How well do first-principles methods describe C6H7BrO4 (P-1)?

### Volume
| source | value | notes |
|---|---|---|
| measured | 10.88 Å³/atom | 170 K, diffraction |
| r2SCAN+rVV10 | 10.21 Å³/atom | calculated |